Simulation summary

formula & symmetry & system & theory & remark & result & expt. \\
\hline
BiLi$_2$NbO$_6$ & No. 148 & superlattice with 1/1 periodicity & PBE & - & volume 11.6 Å³ per atom & - \\
BST50 & No. 51 & superlattice with 2/2 periodicity & LDA & - & volume 12.0 Å³ per atom & - \\
AlGeLa$_2$Pt$_4$Si$_2$ & No. 99 & superlattice with 1/1 periodicity & MACE-MPA-0 (machine-learned potential) & - & shear modulus (Hill average) 33.42 GPa; Young's modulus (Hill average) 91.23 GPa; highest zone-centre vibration of the computed cell 290.1 cm⁻¹ & - \\
Ge$_2$NiPt & No. 26 & - & LDA (VWN) & - & calculated band gap 0.00 eV & - \\
InO$_3$Sc & No. 156 & superlattice with 3/3 periodicity & MACE-MPA-0 (machine-learned potential) & - & volume 12.1 Å³ per atom & - \\
CoFeNi & No. 26 & superlattice with 2/2 periodicity & PET-OMat-S (machine-learned potential) & - & shear modulus (Hill average) 65.40 GPa; Young's modulus (Hill average) 167.3 GPa; Poisson's ratio (Hill average) 0.279; longitudinal speed of sound in a polycrystal 4.959 km/s; transverse speed of sound in a polycrystal 2.744 km/s; elastic Debye temperature 408.6 K & CoFeNi (alloy, Fm-3m): Poisson's ratio 0.34 (isotropic average from single-crystal sound velocities); CoFeNi (Fm-3m): shear modulus 60 GPa (polycrystal), Young's modulus 162 GPa (polycrystal) \\
bismuth telluride & - & nanosheet, 180°-twisted bilayer with Te directly above non-interfacial Te & RPBE+D3 & doubtful & electron affinity 3.57 eV & - \\
bismuth sulfide & - & nanosheet & PET-MAD-S 1.6+D3(BJ) (machine-learned potential) & - & formation energy -0.45 eV per atom & - \\
half-Heusler GeNiTi & No. 216 & - & PBEsol & - & mean electron effective mass 0.88 electron masses & - \\
CoGe$_2$Ni$_2$PdSi$_2$ & No. 25 & superlattice with 1/1 periodicity & rSCAN & - & density of states within about 0.4 eV of the Fermi level 0.228 states/eV per atom & - \\
AlLa$_2$O$_6$Sc & No. 123 & superlattice with 2/2 periodicity & r2SCAN & - & hole mass (harmonic mean over directions) 0.791 m_e & - \\
Ti2Cr2CN3 & Cmmm & 1 + 1 superlattice & MACE-MPA-0 (machine-learned potential) & - & bulk modulus 227 GPa & - \\
SnSSe & - & sheet & LDA & doubtful & electron affinity 5.34 eV & - \\
indium monotelluride & - & nanosheet & HSE06@PBE & - & electron affinity 3.53 eV & - \\
A15 NiV$_3$ & - & - & PBE & doubtful & density of states within about 0.4 eV of the Fermi level 1.242 states/eV per atom & - \\
NiSiV$_6$ & No. 200 & superlattice with 1/1 periodicity & MACE-MPA-0 (machine-learned potential) & - & elastic Debye temperature 487.5 K & - \\
GaInSe$_2$ & No. 31 & - & PBE & - & hole mass (harmonic mean over directions) 0.460 m_e & - \\
GaSnTi$_4$ & No. 164 & superlattice with 2/2 periodicity & PBEsol & - & formation energy -0.41 eV per atom & - \\
hcp scandium & - & - & PBE & - & lattice constant a 3.321 Å; lattice constant c 5.162 Å; density 3.029 g/cm³; mean distance to the nearest neighbour 3.215 Å; mean distance from Sc to its 12 nearest neighbours 3.268 Å & a = 3.308, c = 5.265 Å (hcp, 293 K), density 2.99 g/cm³ (hexagonal, 298 K) \\
C15 ZrFe2 & Fd-3m & - & SCAN & - & calculated band gap 0.00 eV & - \\
LT-GePtTi & - & - & PBEsol & - & calculated band gap 0.86 eV & - \\
NbAs & I41md & - & PBEsol & - & volume 17.1 Å³ per atom & volume 17.39 Å³/atom (diffraction) \\
CdNiO$_2$ & No. 156 & - & HSE06 & - & net magnetic moment 0.51 μB per atom & - \\
Co$_3$MoNi$_3$W & No. 187 & superlattice with 1/1 periodicity & PBE & - & density of states within about 0.4 eV of the Fermi level 0.944 states/eV per atom & - \\